Simulation summary

Within DFT-PBEsol, ordered Hg0.5Zn0.5S (R3m, no. 160) is found to have a calculated VBM–CBM gap of 0.35 eV. L12 lanthanum tristannide (Pm-3m, no. 221) was studied in SCAN, where its calculated VBM–CBM gap equals 0.00 eV. Experiment gives it a band gap of 0 eV (a metal, no gap). Within TPSS, wurtzite BeO (P63mc) is found to have a calculated VBM–CBM gap of 7.47 eV. Experiment gives BeO (P63mc) a band gap of 10.6 eV. 2H-aluminum nitride (+2.4% biaxial strain in (0001), no Poisson relaxation) was studied in DFT-PBEsol, where its calculated VBM–CBM gap equals 3.54 eV. Experiment gives unstrained AlN (2H, P63mc) a band gap of 6.2 eV (direct). Within GLLB-SC, Sr3CaZn2N4 (Amm2) is found to have a calculated VBM–CBM gap of 2.33 eV. Within LDA+SOC, NaAlGe (P4/nmm) is found to have a calculated VBM–CBM gap of 0.00 eV. Within DFT (LDA), BeF2 (Fm-3m) is found to have a calculated VBM–CBM gap of 6.53 eV. Within GLLB-SC, hexagonal cadmium sulfide is found to have a calculated VBM–CBM gap of 2.46 eV. When CdS (P63mc) is measured, the band gap is 2.42 eV. Within DFT (r2SCAN), AlAsNSc (P3m1, no. 156) is found to have a calculated VBM–CBM gap of 1.26 eV. Cs2HfI6 (Fm-3m) was studied in DFT (r2SCAN), where its calculated VBM–CBM gap equals 2.50 eV. SrMg2Sb2 (P-3m1) (on the lattice of SrMg2Bi2) was studied in GW (G₀W₀@PBE), where its calculated VBM–CBM gap equals 1.55 eV. Ga2AlN3 (I-4m2) (on the lattice of In2AlN3) was studied in HSE06@PBE, where its calculated VBM–CBM gap equals 2.08 eV. In experiments on Ga2AlN3 (alloy, P63mc), the band gap is 4.09 eV (film, photoluminescence peak).